We ran r2SCAN-L on Cu<sub>2</sub>H<sub>4</sub>NaRb (F-43m, cubic) and found that its volume is 13.4 Å³/atom.
When Ag<sub>3</sub>Al<sub>4</sub>Co<sub>2</sub>In (Amm2, orthorhombic) is calculated with r²SCAN, the volume is 15.1 Å³/atom.
When RhSn<sub>2</sub> (I4/mcm, tetragonal) ((110) in-plane biaxial strain of -2%) is calculated with GGA-PBEsol, the volume is 18.9 Å³/atom. As measured, unstrained RhSn2 (I4/mcm) has a volume of 19.25 Å³/atom (diffraction).
When Al<sub>5</sub>Ir<sub>6</sub>Zn (Cmmm, orthorhombic) is calculated with r²SCAN, the volume is 13.4 Å³/atom.
When A15 Mo3Pt (Pm-3n) (at 10 GPa) is calculated with HSE, the volume is 14.8 Å³/atom. In experiments on Mo3Pt (Pm-3n) at ambient pressure, the volume is 15.50 Å³/atom (diffraction).
When Pt<sub>2</sub>Si (Fm-3m, cubic) is calculated with r²SCAN, the volume is 15.4 Å³/atom. Measurements on Pt2Si (I4/mmm) find a volume of 15.49 Å³/atom (diffraction).
When GaMg<sub>4</sub>Pt<sub>2</sub>Sn (P-6m2, hexagonal) is calculated with GGA-PBEsol, the volume is 18.5 Å³/atom.
When HfNi<sub>2</sub>Si<sub>4</sub>Zr (P4mm, tetragonal) (at 4 GPa) is calculated with HSE, the volume is 14.5 Å³/atom.